First-principles data

Calculations on nickel on the indium site (Ni$_\text{In}$) in blue gold (AuIn$_{2}$) (1 out of 16) with r²SCAN+rVV10 (remark: doubtful) yield a substitution energy E$_{sub}$ of 1.56 eV.
Calculations on CuSeO4 (Pnma) with HSE yield a maximum local spin moment of 0.801 Bohr magnetons. Experimentally, it has an ordered moment of 0.9 μB (for Cu, give or take 0.1, at 7.2 K, by neutron diffraction, on a powder).
With r²SCAN+SOC, we obtain for the (100) surface plane of tetragonal Ge$_{2}$Mg$_{3}$ (P4$_{3}$2$_{1}$2) (film thickness 8.0 Å) a work function φ of 3.84 eV.
With MS1, we obtain for the (001) surface plane of tetragonal AsLa$_{2}$Se (I4$_{1}$/amd) (film thickness 6.1 Å) an electronic density of states near the Fermi level (within about 0.2 eV) of 0.483 states/eV per atom.